Within DD-PBE0, Cs2BrIF2 (I4mm) is found to have a calculated band gap of 5.04 eV.
Within ωB97X, silver aluminum telluride (AgAlTe2) (P-4m2) is found to have a calculated band gap of 5.64 eV. Measurements on AgAlTe2 (I-42d) find a band gap of 2.3 eV.
Within DFT-HSE06, ordered TiSi0.5Ge1.5 (Amm2) is found to have a calculated band gap of 0.00 eV.
Within HISS, lanthanum(III) selenide (La2Se3) (P21/m) is found to have a calculated band gap of 2.49 eV. Measurements on La2Se3 (I-43d) find a band gap of 2.3 eV.
KScZr2O6 (Imm2) was studied in AM05, where its calculated band gap equals 3.69 eV.
Ca2F8Sn (C2/m) (+2.25% shear strain between [010] and [001]) was studied in DD-RSH-CAM, where its calculated band gap equals 11.41 eV.
tin dioxide (SnO2) (P21) was studied in DFT-HSE06 (remark: doubtful: this method may have relaxed the cell to another structure than the given one), where its calculated band gap equals 4.00 eV. Experiment gives SnO2 (phase not stated) a band gap of 3.6 eV (bulk, approximate).
Within DFT-HSE06, AlLaZn (Imm2) (+2% biaxial strain in the (001) plane, other dimensions held) is found to have a calculated band gap of 0.00 eV.